[HSE12s] AuCu3-type LaSn3: calculated bandgap energy = 0.00 eV [lab value: band gap = 0 eV (a metal, no gap)]
[revPBE0] AsCd6Cs3P5Rb3 (P31m, #157): calculated bandgap energy = 1.54 eV
[hybrid DFT (HSE06)] Hf2Ta3W3 (Immm, #71), at the lattice parameters of Ta3Nb2W3: calculated bandgap energy = 0.00 eV
[hybrid DFT (HSE06)] AgAl4IrNi2 (R-3m, #166): calculated bandgap energy = 0.00 eV
[evGW0@r²SCAN] K2S3 (Cmc21), +2.4% uniaxial strain along [100]: calculated bandgap energy = 3.43 eV
[mBEEF] CCuMn2 (R-3m, #166), at the lattice parameters of Mn2ZnC: calculated bandgap energy = 0.00 eV
[SCAN] Mo3ReSe4Te4 (Pm, #6), +1% [010] uniaxial strain: calculated bandgap energy = 0.00 eV
[hybrid DFT (HSE06)] CrMoRu6 (P-6m2, #187): calculated bandgap energy = 0.00 eV